First-principles data

Formula & Space group & Method & Volume [Å³/atom] & observed \\
\hline
K2BiTeO6 & Fm-3m & r2SCAN & 14.0 & - \\
LiSnS2 & R-3m & r2SCAN & 19.4 & - \\
triclinic FeMn$_2$O$_6$Ti & P1 & r²SCAN+U & 10.6 & - \\
orthorhombic AlCr$_2$O$_8$W & Imm2 & r²SCAN+U & 9.9 & - \\
orthorhombic NdPS & Pnma & r2SCAN & 22.1 & - \\
Ba3Am2O5Te & Pmmm & r2SCAN & 22.4 & - \\
orthorhombic CdClS$_2$Sb & Pnma & r2SCAN & 23.9 & volume 23.80 Å³/atom (293 K, diffraction) \\
orthorhombic Cl$_3$V & Fddd & r²SCAN+rVV10 & 22.7 & Cl3V (R-3): volume 22.62 Å³/atom (diffraction) \\
orthorhombic Hf$_3$N$_4$ & Pnma & r2SCAN & 12.1 & Hf3N4 (I-43d): volume 10.75 Å³/atom (diffraction) \\
monoclinic HfMgNi$_2$P$_2$ & P2$_1$/m & r2SCAN & 13.6 & - \\
GeP & F-43m & r²SCAN+rVV10 & 22.0 & GeP (C2/m): volume 20.75 Å³/atom (90 K, diffraction) \\
orthorhombic Ga$_2$Na$_2$S$_6$Si & Fdd2 & r²SCAN+rVV10 & 22.4 & - \\
Hg3S2Cl2 & C222 & r2SCAN & 28.1 & Hg3S2Cl2 (I213): volume 25.60 Å³/atom (diffraction) \\
orthorhombic CuS$_3$V & Pnma & r2SCAN & 18.0 & - \\
orthorhombic CuGaY & Imm2 & r2SCAN & 18.9 & - \\
RbSnAs & P63mc & optB86b-vdW & 33.5 & - \\